Calculated properties

r²SCAN run on ZnO in the flat-layer P6_3/mmc-type hexagonal structure (planarity imposed), cation sites 4.17% occupied by Sc and 2.08% vacant for charge neutrality, stress-free, one quasi-random Zn45Sc2O48 cell finished: a lattice parameter = 3.429 Å, c-axis length = 4.468 Å
RPBE run on B33 NiZr in Cmcm, No. 63, axes a < c < b (remark: the lattice has imaginary phonons at 295 K in one or more functionals) finished: unit-cell parameter a = 3.324 Å, cell length b = 10.067 Å, unit cell dimension c = 4.110 Å [measured: a = 3.262, b = 9.972, c = 4.103 Å (orthorhombic Cmcm, 300 K, powder XRD, on the paper's own axes)]
PBEsol run on zinc blende AlN with Zn on 25% of the cation sites and Ti on 25% of the cation sites, stress-free, one quasi-random Al24Zn12Ti12N48 cell (remark: not checked against measurements) finished: a lattice parameter = 4.471 Å
r²SCAN+rVV10 run on (10-10) 180° domain wall in wurtzite Al0.750Y0.250N, the zigzag inversion boundary IDB*, one random arrangement of 216 sites finished: single-domain lattice constant a = 3.292 Å, c-axis length of the single-domain crystal = 5.100 Å
LDA run on KNbO3 in its perovskite form, (001) film at -2% biaxial strain, space group P4mm, pseudocubic axes a ≤ b (remark: not checked against measurements) finished: unit cell parameter a = 3.885 Å, b-axis length = 3.885 Å, cell length c = 4.057 Å, V/Z = 61.22 Å^3, mean angle subtended at a shared anion by adjacent octahedral cations = 172.6 °
LDA run on rocksalt MgO with 1 Mg replaced by Sr in a supercell of 16 formula units, stress-free, space group Im-3m, pseudocubic axes a ≤ b ≤ c (remark: not checked against measurements) finished: unit cell parameter a = 4.241 Å, b-axis length = 4.241 Å, cell length c = 4.241 Å, V/Z = 19.07 Å^3
PBEsol run on Be/O co-substituted B1-Al0.67Sc0.33N (Be on 4.17% of cation sites, O on 4.17% of anion sites), stress-free, one quasi-random Al30Sc16Be2N46O2 cell (remark: not checked against measurements) finished: a lattice parameter = 4.209 Å
PBEsol run on TiO2:Hf (rutile, 1 Hf_Ti in 8 f.u.), (110) film clamped to the lattice of RuO2, space group P1, the ideal rutile cell's axes a ≤ b (remark: not checked against measurements; for one orientation of the dopants) finished: unit cell parameter a = 4.529 Å, b-axis length = 4.529 Å, cell length c = 3.094 Å, V/Z = 31.73 Å^3, max(abs(α − 90°), abs(β − 90°), abs(γ − 90°)) = 0.9 °
LDA run on cubic zinc-blende Al0.67Sc0.33N with Ge substituted on 12.5% of the cation sites and 4.17% of the cation sites left vacant for charge compensation, stress-free, one quasi-random Al24Sc16Ge6N48 cell (remark: not checked against measurements) finished: a lattice parameter = 4.515 Å
PBEsol run on Sc-doped layered hexagonal AlN (8.33% of cation sites, layers held flat), clamped to the wurtzite phase's (0001) plane at 0% biaxial strain, one quasi-random Al44Sc4N48 cell (remark: not checked against measurements) finished: a lattice parameter = 3.150 Å, c-axis length = 4.412 Å
r²SCAN+rVV10 run on zinc blende Al0.75Sc0.25N with Gd on 12.5% of the cation sites, stress-free, one quasi-random Al30Sc12Gd6N48 cell (remark: not checked against measurements) finished: a lattice parameter = 4.602 Å
r²SCAN run on SrZnSi in P63/mmc finished: unit-cell parameter a = 4.272 Å, unit cell dimension c = 9.043 Å [measured: a = 4.3, c = 9.02 Å (Ni2In type, X-ray diffraction)]
PBEsol run on Y-doped wurtzite Al0.67Sc0.33N with Y on 4.17% of cation sites, stress-free, one quasi-random Al30Sc16Y2N48 cell (remark: not checked against measurements) finished: a lattice parameter = 3.303 Å, c-axis length = 4.973 Å
PBEsol run on Dy-doped layered hexagonal AlN (8.33% of cation sites, layers held flat), stress-free, one quasi-random Al44Dy4N48 cell (remark: not checked against measurements) finished: a lattice parameter = 3.360 Å, c-axis length = 4.245 Å
r²SCAN+rVV10 run on polar orthorhombic (Pca21) ZrO2 with Y on 6.25% of the cation sites and compensating vacancies on 1.56% of the O sites, (111) film at 0% biaxial strain, one quasi-random Zr30Y2O63 cell (remark: not checked against measurements) finished: a lattice parameter = 5.276 Å, b-axis lattice constant = 5.078 Å, c-axis length = 5.117 Å
r²SCAN run on YPt2Si in Pnma, axes c < b < a finished: unit-cell parameter a = 7.317 Å, cell length b = 6.924 Å, unit cell dimension c = 5.509 Å